Calculated properties

crystal; symmetry; system; method; remark; result; experiment
WZ indium(III) phosphide; -; -; AM05; without LO-TO splitting; highest-frequency Γ mode without LO–TO splitting 324 cm-1; InP (zinc blende (B3), F-43m): highest zone-centre phonon 306.9 cm⁻¹ (confocal micro-Raman)
ZnHg3S3Se; R3m; -; Stillinger-Weber (force field); -; "c44 21.83 GPa; ν_VRH 0.348; polycrystalline P-wave velocity 3.844 km s⁻¹; transverse acoustic velocity vT in polycrystalline form 1.857 km s⁻¹; Debye temperature ΘD from the average sound velocity 214.5 K"; -
SnSi3Ge6; No. 8; -; r²SCAN; without LO-TO splitting; highest-frequency Γ mode without LO–TO splitting 400 cm-1; -
SnHgS2; No. 164; -; PET-MAD-S 1.6 (machine-learned potential); -; mean atomic volume 27.0 Å3/atom; -
CuPt-type PtAg; -; -; HSE; -; frequency of the lowest Γ-point optical mode (negative values denote imaginary frequencies) 73.11 cm-1; -
MgSc2ZrO6; No. 146; -; GW (G0W0@HSE06); -; calculated minimum direct energy gap 7.213 eV; -
WMoRu5Cu; No. 38; -; GGA-PBEsol; -; room-temperature resistivity 27.9 uOhm cm; -
V2Al3; No. 12; uniaxial [001] strain of +2%; GGA-PBEsol; -; mean atomic volume 14.4 Å3/atom; -
calcium dioxide; No. 15; uniaxial ε_[010] = +3%, ε⊥ = 0; r2SCAN+D4; -; ε(0) 9.3; -
Ti4VC4; No. 87; -; RPA@r2SCAN; -; formation energy per atom -0.79 eV per atom; -
SrLaIr2P2; No. 164; -; HSE; -; B0 115 GPa; -
Au4Ga3; No. 139; with the lattice vectors of Au4Al3; PET-OMat-S (machine-learned potential); without LO-TO splitting; highest-frequency Γ mode without LO–TO splitting 209 cm-1; -
Mg2Cd2HgSeTe4; No. 8; -; HSE; -; "average distance d_avg from Cd to the 4 nearest atoms 2.814 Å; average distance d_avg from Mg to the 4 nearest atoms 2.767 Å"; -
AgCuCl6; No. 148; -; SevenNet-l3i5 (machine-learned potential); doubtful: it relaxed to a cell whose proportions differ from the given one's by over 8%; mean atomic volume 25.2 Å3/atom; -
Sn3GeSe8; No. 5; -; PBEsol+D3(BJ); doubtful: it includes the strain energy of another functional's geometry; ΔE_mix vs. I-42d GeSe2 and I-42d SnSe2 1.918 meV atom⁻¹; -
YPd; Cmcm; -1.2% uniaxial strain along [010]; HSE; -; frequency of the lowest Γ-point optical mode (negative values denote imaginary frequencies) 91.58 cm-1; -